Calculated properties

r2SCAN+D3(BJ) run on C7H10NO5P (P-1), at 2 GPa (remark: doubtful: two programs disagree under rVV10) finished: b-axis lattice constant = 9.306 Å [measured: C7H10NO5P (P-1): a = 4.876, b = 9.46, c = 10.08 Å (single crystal, 100 K, single-crystal X-ray diffraction, on the paper's own axes)]
DFT-PBEsol run on Co3Zn2B2 (No. 65) (remark: doubtful) finished: b-axis lattice constant = 16.75 Å